Sn2Ge2SeSTe2 (space group Pm), at 1 GPa by HSE06 → calculated lowest direct bandgap 0.500 eV
VNi2Si3 (space group #72) by HSE06 → calculated VBM–CBM gap 0.00 eV
BeTe (space group #164) by LMBJ → hole effective mass (harmonic mean over directions) 0.401 m₀
RbTlSc2Te4 (space group #187) by r2SCAN → elastic constant C13 21.03 GPa, elastic constant C33 62.72 GPa, elastic constant C44 20.71 GPa, Poisson's ratio νH in the Hill approximation 0.255, aggregate compressional wave velocity VP 3.304 km s⁻¹, vt (polycrystal) 1.894 km s⁻¹
Cu3IrCd8 (space group #221) by r2SCAN+SOC → electronic density of states near the Fermi level (within about 0.4 eV) 0.383 states/eV per atom
NiAs-type NbS (space group #194), -3% [1-100] uniaxial strain by HSE06 → V/N 15.1 A^3/atom; vs measured: unstrained NbS (P63/mmc): volume = 15.42 Å³/atom (diffraction)
Fe2Pt5Ni2Si (space group P4/mmm) by PBEsol+SOC (remark: doubtful) → electronic density of states near the Fermi level (within about 0.2 eV) 1.062 states/eV per atom, maximum atom-resolved spin moment 2.834 μB, highest atom-resolved orbital moment mL in absolute value 0.077 μB
TiMo2TaSi4 (space group Pmm2) by PBEsol → ΔHf -0.39 eV per atom